We ran HISS on Au5Ni (No. 123) and found that its computed band gap is 0.00 eV. When La2InSn3Al4 (No. 38) (lattice parameters set to La2InGa3Al4 values) is calculated with HSE06, the computed band gap is 0.00 eV. When Al2NP (No. 26) (under uniaxial strain of -3% in the [010] direction) is calculated with HSE06, the computed band gap is 1.63 eV. We ran vdW-DF-cx on Pd3Pt5In4 (No. 2) and found that its computed band gap is 0.00 eV. We ran HSEsol on Cs2LiGaCl6 (No. 164) and found that its computed band gap is 4.81 eV. We ran HSE06 on Sc2Au2CdCu (No. 139) and found that its computed band gap is 0.00 eV. We ran r²SCAN on CsAlF4 (caesium tetrafluoroaluminate) (No. 123) and found that its computed band gap is 8.19 eV. When BaAu3Ga2 (P6/mmm) (on the lattice of BaPd3Ga2) is calculated with HSE06, the computed band gap is 0.00 eV. We ran BLYP on InGaBAlP4 (Pm) and found that its computed band gap is 0.48 eV. When Cd2HgBe2Te5 (R3m) is calculated with RS-DDH, the computed band gap is 1.43 eV. When RhNiIn2 (Fm-3m) is calculated with LDA (VWN), the computed band gap is 0.00 eV. We ran vdW-DF3-opt2 on Sc3PtO (No. 221) and found that its computed band gap is 0.00 eV. When orthorhombic zinc germanium dinitride (+1.5% (001) biaxial strain) is calculated with B3PW91, the computed band gap is 3.45 eV. Experiment gives unstrained ZnGeN2 (beta-NaFeO2-type orthorhombic, Pna21) a band gap of 3.4 eV (powder, UV-vis diffuse reflectance). When BaMg2Cu (No. 160) (lattice parameters set to BaMg2Au values) is calculated with HSE06, the computed band gap is 0.00 eV. When ZrTa3O6 (No. 148) is calculated with HSE06, the computed band gap is 1.97 eV. We ran HSE06 on AuCu2PSe4 (No. 121) (lattice parameters set to AgCu2PSe4 values) and found that its computed band gap is 0.81 eV.